Simulation summary

ordered Sn₀.₅Si₀.₅C (#156), -2.25% (0001) biaxial strain, out-of-plane dimension fixed | MACE-MPA-0 (machine-learned potential) (remark: without LO-TO splitting) | maximum zone-center phonon frequency (no LO-TO splitting): 743 cm-1
Be₂SbI (#156) | DFT (LDA) (remark: doubtful; without LO-TO splitting) | maximum zone-center phonon frequency (no LO-TO splitting): 635 cm-1
cubic Li₃Bi | DFT (r2SCAN) (remark: without LO-TO splitting) | maximum zone-center phonon frequency (no LO-TO splitting): 314 cm-1
BeO (P42/mnm), +1% biaxial strain in the (001) plane | DFT (r2SCAN) (remark: without LO-TO splitting) | maximum zone-center phonon frequency (no LO-TO splitting): 991 cm-1; vs measured: unstrained BeO (bromellite, P63mc): highest zone-centre phonon = 1097 cm⁻¹ (Raman)
InGaN2 (P3m1) | DFT (PBE) (remark: without LO-TO splitting) | maximum zone-center phonon frequency (no LO-TO splitting): 619 cm-1
AuLiTe₄ (#13) | MACE-MPA-0 (machine-learned potential) (remark: without LO-TO splitting) | maximum zone-center phonon frequency (no LO-TO splitting): 268 cm-1
Hf3ZrCAs3 (Amm2) | PET-OMAD-S (machine-learned potential) (remark: without LO-TO splitting) | maximum zone-center phonon frequency (no LO-TO splitting): 493 cm-1
hcp Al (P63/mmc) | PET-MAD-S 1.6 (machine-learned potential) (remark: without LO-TO splitting) | maximum zone-center phonon frequency (no LO-TO splitting): 331 cm-1
RbAu₃Se₂ (#164), +0.75% uniaxial strain parallel to [0001] | DFT (PBE) (remark: without LO-TO splitting) | maximum zone-center phonon frequency (no LO-TO splitting): 234 cm-1
PbSrF₄ (#166), keeping the BaSrF₄ lattice | PET-MAD-S 1.6 (machine-learned potential) (remark: without LO-TO splitting) | maximum zone-center phonon frequency (no LO-TO splitting): 279 cm-1
CoPtCu2 (P4mm) | EAM (force field) (remark: without LO-TO splitting) | maximum zone-center phonon frequency (no LO-TO splitting): 275 cm-1
FePt₂ (#139), keeping the FeNi₂ lattice | EAM (force field) (remark: without LO-TO splitting) | maximum zone-center phonon frequency (no LO-TO splitting): 337 cm-1
RuAl₂ (#139) | DFT (r2SCAN) (remark: without LO-TO splitting) | maximum zone-center phonon frequency (no LO-TO splitting): 456 cm-1
SiGe (Pmm2), -1.5% biaxial strain in the (001) plane | DFT (LDA) (remark: without LO-TO splitting) | maximum zone-center phonon frequency (no LO-TO splitting): 482 cm-1; vs measured: Si0.5Ge0.5 (diamond-type random alloy, Fd-3m): highest zone-centre phonon = 490 cm⁻¹ (film, 300 K, Raman scattering)
InSn (#194) | PET-MAD-S 1.6 (machine-learned potential) (remark: without LO-TO splitting) | maximum zone-center phonon frequency (no LO-TO splitting): 128 cm-1
AuCuAl₄ (#66) | MACE-MPA-0 (machine-learned potential) (remark: without LO-TO splitting) | maximum zone-center phonon frequency (no LO-TO splitting): 294 cm-1